Task: estimate the r²SCAN result for Hf₃Cu (P4/mmm).
Answer: average volume per atom 19.4 Å^3/atom

Q: What does PET-MAD-S 1.6 (machine-learned potential) give for YIn₂AlAs₄ (I4/mmm)?
A: The average volume per atom is 22.6 Å^3/atom.

Q: What does PBEsol give for CaMgGa₄ (P6/mmm)?
A: The average volume per atom is 19.4 Å^3/atom.

Q: What does r2SCAN+D3(BJ) give for Sn₃Si₂GeN₈ (Cm)?
A: The average volume per atom is 10.9 Å^3/atom.

Task: estimate the r²SCAN result for VCoGe (P6₃mc).
Answer: average volume per atom 13.0 Å^3/atom

Q: What does r2SCAN+rVV10 give for C5H6N2O5 (P-1) (+1.2% biaxial strain in the (001) plane)?
A: The average volume per atom is 8.9 Å^3/atom.
When unstrained C5H6N2O5 (P-1) is measured, the volume is 9.51 Å³/atom (298 K, diffraction).

Task: estimate the PBEsol result for Hf₃ZrPd₄Ge₄ (Cm).
Answer: average volume per atom 17.1 Å^3/atom

Task: estimate the rVV10 result for C₅H₄Br₂OS₂ (C2/c) (at 4 GPa).
Answer: average volume per atom 12.6 Å^3/atom
Measurements on C5H4Br2OS2 (C2/c) at ambient pressure find a volume of 15.00 Å³/atom (100 K, diffraction).